With r²SCAN+rVV10, we obtain for PtLa₇Cl₁₂ (space group R-3) a volume per atom of 31.9 Å³/atom.
Calculations on InAgY₂ (space group Fm-3m) with r²SCAN yield a volume per atom of 25.4 Å³/atom.
With r²SCAN+rVV10, we obtain for Ti₂PaK₃Te₆ (space group C2/m) a volume per atom of 32.0 Å³/atom.
With r²SCAN+rVV10, we obtain for SnCsSbI₆ (space group P312) a volume per atom of 49.3 Å³/atom.
With r²SCAN, we obtain for Al₃AgY₃ (space group C2/m) a volume per atom of 23.8 Å³/atom.
With r²SCAN+rVV10, we obtain for C8H24Ge4MnN2S10 (space group I-4) a volume per atom of 12.8 Å³/atom.
Calculations on ZnNiSr (space group P-6m2) with r²SCAN yield a volume per atom of 22.2 Å³/atom.
With r²SCAN+rVV10, we obtain for (H₃O)I·2H₂O (space group Cc) a volume per atom of 10.6 Å³/atom.
With r²SCAN, we obtain for Co₁₁Er₃B₄ (space group P6/mmm) a volume per atom of 11.6 Å³/atom.
Calculations on Am₂Ce₅O₁₃ (space group R3m) with r²SCAN yield a volume per atom of 14.2 Å³/atom.
With r²SCAN+rVV10, we obtain for PbN₂I₂ (space group C2/m) a volume per atom of 35.5 Å³/atom.
Calculations on SrCaHfSnO6 (space group F-43m) with r²SCAN yield a volume per atom of 13.5 Å³/atom.
Calculations on Ba5Re3O15F (space group P63cm) with r²SCAN yield a volume per atom of 16.8 Å³/atom.
With r²SCAN+U+rVV10, we obtain for FeAuBr4 (space group P-42c) a volume per atom of 30.4 Å³/atom.
Calculations on Ag₂RuBa₈ (space group C2/m) with r²SCAN+rVV10 yield a volume per atom of 48.4 Å³/atom.
Calculations on C₈H₇NO₂ (space group P2₁) with r²SCAN+rVV10 yield a volume per atom of 9.1 Å³/atom. In experiments on it, the volume is 9.86 Å³/atom (110 K, diffraction).
With r²SCAN, we obtain for Np₂BiTl₃O₉ (space group P-3m1) a volume per atom of 16.3 Å³/atom.
With r²SCAN, we obtain for In₃Au₂Ca (space group Pmc2₁) a volume per atom of 23.0 Å³/atom.
Calculations on MgCs₂S₂ (space group Ibam) with r²SCAN+rVV10 yield a volume per atom of 32.9 Å³/atom.
With r²SCAN, we obtain for Mo₆CaSe₄S₄ (space group P1) a volume per atom of 20.1 Å³/atom.
Calculations on MoWTe₂Se₂ (space group P3m1) with r²SCAN+rVV10 yield a volume per atom of 23.0 Å³/atom.
Calculations on SnTaP₃O₁₂ (space group R3c) with r²SCAN yield a volume per atom of 14.3 Å³/atom.
With r²SCAN, we obtain for Au₃AgSc (space group Cm) a volume per atom of 17.7 Å³/atom.
With r²SCAN+rVV10, we obtain for AgBaAs (space group P-6m2) a volume per atom of 27.3 Å³/atom. Experimentally, AgBaAs (P63/mmc) has a volume of 27.32 Å³/atom (diffraction).